1. CsRbHfF$_6$ (P3m1): PBE0 calculated E$_{gap}$ 10.31 eV
2. CrTaO4 (I41md), +2.4% biaxial strain in the (110) plane: PBEsol calculated E$_{gap}$ 0.90 eV; vs measured: unstrained CrTaO4 (alloy, P42/mnm): band gap 2.82 eV (UV-vis diffuse reflectance)
3. ordered Cd$_{0.5}$Hg$_{0.5}$S (P3m1), uniaxial [0001] strain of +2%, laterally clamped: HSE06@PBE calculated E$_{gap}$ 1.07 eV
4. ordered ZnS$_{0.5}$Se$_{0.5}$ (P-4m2), +2% biaxial strain parallel to (001): GW (G0W0@PBE) calculated E$_{gap}$ 2.18 eV
5. CrCo3Tl2Se4 (P-4m2), +1.2% shear strain between [110] and [001]: LDA (remark: doubtful) calculated E$_{gap}$ 0.00 eV
6. SiO$_2$ (silicon dioxide) (I4$_1$/amd), -1.6% uniaxial deformation along [100]: HSE06@PBE calculated E$_{gap}$ 7.96 eV; vs measured: unstrained SiO2 (phase not stated): band gap 9.0 eV (indirect)
7. wurtzite gallium(III) phosphide, (0001) plane strained biaxially by +1.5%, remaining dimensions unchanged: GW (G0W0@PBE) calculated E$_{gap}$ 1.88 eV; vs measured: GaP (P63mc): band gap 2.19 eV (nanostructure, film, 10 K, photoluminescence excitation)
8. In$_2$GaAl$_3$P$_2$N$_4$ (P1), +2.4% biaxial strain parallel to (001): HSE06@PBE calculated E$_{gap}$ 1.98 eV
9. K$_3$GaSe$_3$ (P2$_1$/c), -3% biaxial strain parallel to (010): PBE calculated E$_{gap}$ 2.09 eV
10. TaSbO$_5$ (I4mm), at a pressure of 8 GPa: HSE06@PBE calculated E$_{gap}$ 3.97 eV
11. CdHgMg$_2$Se$_4$ (Pmm2), [010], [100] shear strain component = +1.5%: HSE06@PBE calculated E$_{gap}$ 1.74 eV
12. KScSn$_2$O$_6$ (P4/mmm): AM05 calculated E$_{gap}$ 1.59 eV
13. Mg5CdO6 (Cmmm), at 5 GPa: HSE06@PBE calculated E$_{gap}$ 3.30 eV
14. Ag$_2$Cl (P-3m1): PBE+D3+SOC calculated E$_{gap}$ 0.00 eV
15. InTe, sheet: r²SCAN calculated E$_{gap}$ 1.90 eV
16. Ti2MnFe (P4/mmm), +1.5% biaxial strain in the (001) plane: LDA calculated E$_{gap}$ 0.00 eV
17. Cd2V2O7 (C2/m), -3.6% biaxial strain in the (001) plane: GW (G0W0@PBE) calculated E$_{gap}$ 4.20 eV
18. MnRuO$_3$ (R3c): RPBE (remark: doubtful) calculated E$_{gap}$ 0.00 eV
19. SrCaRu$_2$O$_6$ (I-42m), +1.5% uniaxial deformation along [100]: PBE calculated E$_{gap}$ 0.00 eV
20. Ga$_2$AlN$_3$ (Imm2): PBEsol calculated E$_{gap}$ 2.44 eV; vs measured: Ga2AlN3 (alloy, P63mc): band gap 4.09 eV (film, photoluminescence peak)
21. YHg (Pm-3m): optB88-vdW calculated E$_{gap}$ 0.00 eV
22. ordered AlP$_{0.5}$Sb$_{0.5}$ (P3m1): LDA calculated E$_{gap}$ 0.33 eV
23. Mo$_3$NbN$_4$ (Pm-3m): PBE calculated E$_{gap}$ 0.00 eV
24. InH2F (P4/mmm): HSE03 calculated E$_{gap}$ 0.00 eV